Computed values

[PBEsol] VFePt2 in Pmmn, (100) surface, 4.3 Å film (remark: doubtful): magnetic moment per atom = 0.42 μB per atom
[r2SCAN+SOC] NpPd3 (0001) in P63/mmc, hexagonal, 7.1 Å thin film: magnetic moment per atom = 0.89 μB per atom
[r2SCAN] EuCo2P2 (1 0 1) in I4/mmm, tetragonal, 10.6 Å thin film: magnetic moment per atom = 1.43 μB per atom
[PBEsol] Y2Fe3Si (10-10) in P63/mmc, hexagonal, 13.2 Å thin film: magnetic moment per atom = 0.79 μB per atom
[r2SCAN] FePd5Cu6 in Immm: magnetic moment per atom = 0.34 μB per atom
[PBEsol] UAsS in P4/nmm: magnetic moment per atom = 0.74 μB per atom; vs measured: saturation moment per atom 0.39 μB (4.2 K, spontaneous moment from easy-axis magnetisation)
[optB86b-vdW] PtPd3Ni4 in I4/mmm, tetragonal: magnetic moment per atom = 0.52 μB per atom
[PBEsol] MnCo4Al5 in P4/mmm, tetragonal: magnetic moment per atom = 0.17 μB per atom
[r2SCAN] Co3Ag2Cu2 (11-20) in R3m, rhombohedral, 5.2 Å thin film: magnetic moment per atom = 0.84 μB per atom
[HSE06] Co3Zn (10-10) in R-3m, rhombohedral, 5.8 Å thin film: magnetic moment per atom = 1.43 μB per atom
[HSE06] FeRh5Ga4 (1 1 0) in P4/mmm, tetragonal, 4.2 Å thin film: magnetic moment per atom = 0.51 μB per atom
[PBEsol] Co2PtNi3 (0 1 0) in Amm2, orthorhombic, 6.4 Å thin film: magnetic moment per atom = 1.06 μB per atom